Computed values

compound; symmetry; case; method; result; experiment
trigonal Zn2CdS2Se; #156; +1.2% biaxial strain in the (0001) plane; PBEsol; electron band mass 0.11 m₀; -
tetragonal BiAgO2; #99; -; HSE06; calculated lowest direct band-gap energy E_dir 1.511 eV; -
FeCoSi; P-3m1; +1.2% biaxial strain in the (0001) plane; PBE; strain component in the direction normal to (0001) -0.706 %; -
cubic Pt (platinum); #229; -; r²SCAN; mean carrier speed at the Fermi energy 7.275 10⁵ m/s; -
Mn6GaSn; P-6m2; spins ferromagnetic; MS2; "average DOS within approximately ±0.2 eV of the Fermi level 0.787 states/eV per atom; spin polarisation in the vicinity of the Fermi level -17.93 %; maximum local spin moment 2.341 μ_B"; -
B2 FeCo; -; -; MACE-MPA-0 (machine-learned potential); relative total energy (Pmm2 phase taken as zero) -55.78 meV per atom; -
tetragonal TiO2 (titanium dioxide); #137; on the lattice of HfO2; PBE; calculated lowest direct band-gap energy E_dir 2.106 eV; unstrained TiO2 (anatase, I41/amd): smallest direct gap = 3.98 eV (experiment quoted from earlier work)
trigonal Al4In2N5P; #156; -; PET-MAD-S 1.6 (machine-learned potential); "second-order elastic constant C44 43.10 GPa; VRH Poisson's ratio 0.326; theoretical Vickers hardness (Hv, empirical model) 9.074 GPa; longitudinal sound velocity vl (polycrystalline) 7.179 km s⁻¹; polycrystalline transverse sound velocity 3.646 km s⁻¹; elastic-constant Debye temperature TD 511.9 K"; -